Crystal & Space group & System & measured & Theory & Remark & Result \\
\hline
Nb$_{6}$CP$_{5}$ & P2/m, No. 10 & - & - & PET-OMat-S (machine-learned potential) & without LO-TO splitting & maximum zone-center phonon frequency (no LO-TO splitting) 606 cm⁻¹ \\
SbScSe$_{2}$Te & R3m, No. 160 & - & - & PBE+D3(BJ) & - & calculated direct band gap 0.626 eV \\
GaAlCu$_{2}$S$_{4}$ & I$\bar{4}$, No. 82 & - & - & PBE0 & - & calculated direct band gap 3.095 eV \\
Sc$_{5}$Lu$_{3}$Se & P$\bar{6}$2m, No. 189 & - & - & PBE & - & atomic volume 24.8 Å³ per atom \\
AgRbF$_{3}$ & Pm$\bar{3}$m, No. 221 & uniaxial [111] strain of +1% & - & SevenNet-0 (machine-learned potential) & - & E$_{strain}$ 0.134 meV atom⁻¹; longitudinal stress in uniaxial tension (+) or compression (−) 0.237 GPa \\
PtNa$_{2}$H$_{4}$ & I4/mmm, No. 139 & +1.5% equibiaxial strain in (100) & - & PBEsol & - & E$_{strain}$ 0.810 meV atom⁻¹; average in-plane normal stress (+ tensile, − compressive) 0.820 GPa \\
NiCoRu & Cm, No. 8 & +1.2% equibiaxial strain in (100) & - & PBEsol & - & magnetization M 0.59 Bohr magnetons per atom \\
moly disulfide (MoS$_{2}$) & - & two-dimensional crystal & - & PBEsol & - & calculated direct band gap 1.807 eV \\
Cu$_{2}$CsBr$_{3}$ & Cmcm, No. 63 & - & volume 29.52 Å³/atom (diffraction) & AM05 & - & atomic volume 29.3 Å³ per atom \\
AlGaAs$_{2}$ & F$\bar{4}$3m, No. 216 & - & - & PBE & doubtful: it includes the strain energy of another functional's geometry & relative energy vs. R3m ordering -0.018 meV atom⁻¹ \\
Ni$_{9}$PtFeMn & P4mm, No. 99 & - & - & PET-OMat-S (machine-learned potential) & - & E$_{f}$ -0.09 eV per atom \\
Sn$_{4}$GeSi$_{3}$ & R3m, No. 160 & +1% equibiaxial strain in (0001) & - & PBEsol & - & cell length a 4.266 Å; lattice constant c 41.98 Å; mass density 4.756 g cm⁻³; mean distance to the closest neighbouring atom 2.562 Å; shortest bond length from Ge to its first coordination sphere 2.545 Å; maximum distance from Ge to its first-shell neighbors 2.648 Å \\
Ta$_{4}$ZrC$_{5}$ & C2/m, No. 12 & +1.2% equibiaxial strain in (001) & - & PET-OMat-S (machine-learned potential) & - & E$_{strain}$ 6.132 meV atom⁻¹; average in-plane normal stress (+ tensile, − compressive) 7.013 GPa \\
HfAl$_{2}$PbO$_{6}$ & Imm2, No. 44 & -1% equibiaxial strain in (010) & - & PBE & - & orientationally averaged effective hole mass (harmonic average) 1.332 m_0; E$_{strain}$ 2.133 meV atom⁻¹; average in-plane normal stress (+ tensile, − compressive) -2.959 GPa \\
VCoSi & Pnma & - & - & PBEsol & doubtful: the average over energy may be far from the value at the Fermi level itself, and can even change the other way & density of states N(E) averaged over approximately E$_{F}$ ± 0.4 eV 0.745 states/eV per atom \\
Ni$_{2}$Cu$_{3}$Co$_{3}$ & Pmm2, No. 25 & cell parameters taken from Co$_{3}$Pd$_{3}$Ni$_{2}$ & - & LDA & - & magnetization M 0.73 Bohr magnetons per atom \\